First-principles data

GGA-PBE predicts that MoTiSi [P-62m] (at the lattice parameters of TiCoSi) has a N(E) within ~0.2 eV of EF of 0.871 states/eV per atom.
GGA-PBE gives CrTiC2 [P4/mmm] (at the lattice parameters of TiNbC2) a N(E) within ~0.2 eV of EF of 0.578 states/eV per atom, an average vF of 2.428 10⁵ m/s, a spin polarisation of the electronic states near the Fermi level of 71.02 % and a largest local spin magnetic moment μ_spin of 2.184 Bohr magnetons.
revTPSS predicts that WBaSb2 [I4/mmm] (remark: doubtful: it includes the strain energy of another functional's geometry) has a formation energy of -0.25 eV per atom.
GGA-PBEsol gives FePt [R-3m] (-3% (0001) biaxial strain) (remark: not the ground state) a net spin moment of 0.00 μ_B/atom. Experimentally, unstrained FePt (P4/mmm) has a saturation moment per atom of 1.7 μB (magnetization).
LDA (VWN) gives MnPd [Pm-3m] a N(E) within ~0.4 eV of EF of 0.629 states/eV per atom and a largest local spin magnetic moment μ_spin of 3.564 Bohr magnetons. Experiment gives MnPd (P4/mmm) an ordered moment of 4.4 μB (for Mn, neutron diffraction).
GGA-PBE gives SnZrBa2O6 [P4/mmm] (at p = 3 GPa) a lowest Γ-point phonon frequency excluding acoustic modes (imaginary reported as negative) of 86.83 1/cm and a ⟨ε∞⟩ of 4.664.
GGA-PBE predicts that Al2NiRh [P4/mmm] has an a-axis lattice constant of 2.961 Å, a cell length c of 5.866 Å, a density ρ of 6.960 g cm⁻³, an average nearest-neighbor distance of 2.539 Å, a minimum first-shell coordination distance d_min of Ni of 2.521 Å and a largest Ni–ligand distance in the first coordination shell of 2.521 Å.
SCAN predicts that Zr2HfPb3O9 [Cmmm] (remark: doubtful) has an electron effective mass of 0.31 m_e.
MACE-MPA-0 (machine-learned potential) gives RuZrSr2O6 [I4/m] (+1.5% (001) biaxial strain) an average volume per atom of 13.7 Å3/atom.
PET-OMAD-S (machine-learned potential) predicts that SnZnAg6 [Pmm2] has an average volume per atom of 17.0 Å3/atom.
GGA-PBEsol predicts that AlB2-type TaB2 [P6/mmm] (at p = 4 GPa) has an average volume per atom of 8.9 Å3/atom. Measurements on TaB2 (P6/mmm) at ambient pressure find a volume of 8.93 Å³/atom (diffraction).
GGA-PBE predicts that h-ScN (from an initial WZ structure) (remark: doubtful) has a total (electronic + ionic) dielectric constant of 34.7. Experimentally, ScN (Fm-3m) has a static permittivity of 29.5 (film, spectroscopic ellipsometry).
vdW-DF gives ordered Sn0.4Ge0.6S [C2/m] an electron effective mass of 0.15 m_e.
GGA-PBEsol predicts that ZrHf3O8 [C222] (-1% biaxial strain in the (010) plane) has a calculated bandgap energy of 4.34 eV.
WC gives a 2D sheet of ReSTe a N(E) within ~0.2 eV of EF of 0.779 states/eV per atom.
GGA-PBE predicts that ordered Ge0.5Si0.5O2 [Fmmm] (at p = 12 GPa) has a largest O–ligand distance in the first coordination shell of 1.712 Å and a volume strain εV of -9.430 %.
MACE-MPA-0 (machine-learned potential) gives NbRuO4 [Cmmm] (-2.4% (001) biaxial strain) a strain energy per atom of 10.44 meV per atom and a ⟨σ∥⟩ (tension positive) of -6.174 GPa.
r²SCAN gives ZnMnC2O6 [R-3] a formation energy of -1.69 eV per atom.
GGA-PBEsol gives ordered Mg0.375Cd0.625 [P3m1] an a-axis lattice constant of 3.145 Å, a cell length c of 19.66 Å, a density ρ of 6.260 g cm⁻³, an average nearest-neighbor distance of 3.033 Å, a minimum first-shell coordination distance d_min of Cd of 3.026 Å and a largest Cd–ligand distance in the first coordination shell of 3.145 Å.
PET-MAD-S 1.6 (machine-learned potential) gives TiAg2BaSe4 [I222] (-1% (001) biaxial strain) an average volume per atom of 26.9 Å3/atom.
GGA-PBEsol gives L10 NiPd [P4/mmm] an average volume per atom of 12.6 Å3/atom.
HSE gives a 2D sheet of CdSnSSe (biaxial strain ε∥ = +1.6%) a calculated bandgap energy of 1.31 eV.
r²SCAN gives NiWO4 [P2/c] (+3% uniaxial strain along [100], other dimensions held) (remark: not the ground state) an average nearest-neighbor distance of 1.883 Å, a minimum first-shell coordination distance d_min of O of 1.807 Å and a largest O–ligand distance in the first coordination shell of 2.134 Å.
GGA-PBEsol gives Te2Ta2Se9 [Fdd2] a density ρ of 6.376 g cm⁻³, an average nearest-neighbor distance of 2.508 Å, an a-axis lattice constant of 9.187 Å, a b lattice parameter of 34.60 Å, a cell length c of 8.705 Å and a mean distance between the Se site and its first-shell neighbors of 2.557 Å.
GGA-PBE predicts that ReZn [Pm-3m] has a N(E) within ~0.2 eV of EF of 0.864 states/eV per atom and an average vF of 5.565 10⁵ m/s.
MACE-MPA-0 (machine-learned potential) gives wurtzite SiC a K0 of 218 GPa. In experiments on SiC (phase not stated), the bulk modulus is 226 GPa (ceramic, ultrasonic pulse-echo).
LDA gives SbNbS4 [P-6m2] a N(E) within ~0.2 eV of EF of 0.623 states/eV per atom.
revPBE+D3(BJ) gives AuLi2F5 [Cmcm] a calculated bandgap energy of 1.25 eV.
PBE+D3(BJ) gives ordered Hf0.5Ti0.5Te2 [P-3m1] a N(E) within ~0.2 eV of EF of 0.393 states/eV per atom.
GGA-PBEsol gives T1-phase NaNbO3 [Cmcm] (-4.5% biaxial strain in the (001) plane) an a-axis lattice constant of 7.373 Å, a b lattice parameter of 7.455 Å, a cell length c of 7.988 Å, a density ρ of 4.959 g cm⁻³, an average nearest-neighbor distance of 2.029 Å and a minimum first-shell coordination distance d_min of Nb of 1.932 Å. Measurements on unstrained NaNbO3 (natroniobite) find a density of 4.4 g/cm³ (natural mineral).
rev-vdW-DF2 predicts that InBN2 [P-6m2] has a formation energy of 1.08 eV per atom.
r²SCAN gives TaInCa2O6 [I4/m] (at the lattice parameters of Sr2InTaO6) an electron effective mass of 0.59 m_e.